Hg1 Se4 Y2 in #156, at 1.5 GPa by HSE06 → calculated direct gap E_g,dir 0.793 eV
Bi2 I2 P2 Sn1 in #160 by PBE+D3(BJ) → a-axis lattice constant 3.942 Å, c lattice constant 44.46 Å, D_calc 7.097 g cm⁻³, mean nearest-neighbour distance 2.923 Å
ordered Sb2SeS0.5Te1.5 in #8, +4.5% biaxial strain in the (010) plane, other dimensions held by PBEsol → elastic strain energy 17.71 meV/atom, mean in-plane stress (negative in compression) 1.873 GPa
Te in Pm-3m, at 4 GPa by PET-OMAD-S (machine-learned potential) → atomic volume 29.1 A^3/atom; vs expt.: Te (P3121) at ambient pressure: volume 33.94 Å³/atom (diffraction)
ZrSnH2 in Pmm2 by PET-OMat-S (machine-learned potential) (remark: doubtful: it relaxed to a cell whose proportions differ from the given one's by over 8%) → lowest Γ-point phonon frequency excluding acoustic modes (imaginary reported as negative) -62.11 1/cm
ordered Sn0.5Si0.5SSe in #5, +4.5% biaxial strain in the (001) plane, other dimensions held by PBEsol → mean nearest-neighbour distance 2.243 Å, d_min(Sn–first shell) 2.460 Å, largest Sn–ligand distance in the first coordination shell 2.564 Å
Mo1 Se6 Ti2 in #12 by LDA (remark: doubtful: it includes the strain energy of another functional's geometry) → ΔE_f -0.91 eV per atom
Al1 Ga1 In1 Sb3 in #156 by PET-OMat-S (machine-learned potential) → elastic constant C44 20.46 GPa, Hill-averaged Poisson ratio 0.273, estimated Vickers hardness (empirical correlation) 3.405 GPa, longitudinal wave speed c_L in a polycrystal 3.821 km s⁻¹, speed of sound (shear waves, polycrystal) 2.134 km s⁻¹, elastic Debye temperature θ_D 222.2 K
Ge3 La1 Rh1 in #107, on the lattice of LaRhSi3 by r2SCAN → mean nearest-neighbour distance 2.521 Å, mean distance between the Ge site and its first-shell neighbors 2.528 Å
Ge1 O4 Ti1 in #65, +0.8% biaxial strain in the (001) plane by rigid-ion Morse (force field) → atomic volume 10.0 A^3/atom
tetragonal Nb5Ge3, -1.5% biaxial strain in the (110) plane by CHGNet 0.3.0 (machine-learned potential) → atomic volume 16.9 A^3/atom
ordered Ge1.5Si1.5N4 in #6 by PET-OMat-S (machine-learned potential) → atomic volume 11.6 A^3/atom
B1 N1, nanosheet by MACE-MPA-0+D3(BJ) (machine-learned potential) → average in-plane Young's modulus Y_2D 174.6 N/m
Ru1 Si2 in #225, on the lattice of NiSi2 by optB88-vdW → DOS at E_F 0.710 states/eV per atom, avg. Fermi velocity v_F 5.745 10⁵ m/s
GeC in R3m by r2SCAN+rVV10 → atomic volume 12.0 A^3/atom
ordered In0.5Ga0.5Bi in #156 by PBEsol → ΔE_f 0.09 eV per atom
Ba2 O9 Pb1 Sn3 in #123, +3.6% shear strain between [100] and [001] by revPBE → calculated direct gap E_g,dir 0.996 eV
InGaNSb in P3m1, -1% biaxial strain in the (0001) plane by PET-OMat-S (machine-learned potential) → elastic strain energy 1.763 meV/atom, mean in-plane stress (negative in compression) -1.258 GPa
Pd by PBEsol → mean nearest-neighbour distance 2.739 Å, a-axis lattice constant 3.873 Å, ⟨d_NN⟩ (Pd site, 12-fold coordination) 2.739 Å; vs expt.: a = 3.89 Å (fcc, 298 K)
CdMg2ZnTe4 in P-42m by PBEsol → atomic volume 32.2 A^3/atom
Hg2HfSe4 in I-4 by mBJ → directionally averaged hole effective mass (harmonic mean) 1.001 m0
SnGe4SeTe4 in R3m, +2.4% biaxial strain in the (0001) plane by rVV10 (remark: doubtful) → effective mass of electrons 0.28 m0
ordered Mg2Ge0.5Sn0.5O4 in #10 by LDA+U → directionally averaged hole effective mass (harmonic mean) 1.707 m0
Sn4Si4Te9S3 in P1 by rVV10 → D_calc 4.760 g cm⁻³, mean nearest-neighbour distance 2.490 Å, a-axis lattice constant 7.746 Å, unit-cell parameter b 7.820 Å, c lattice constant 10.89 Å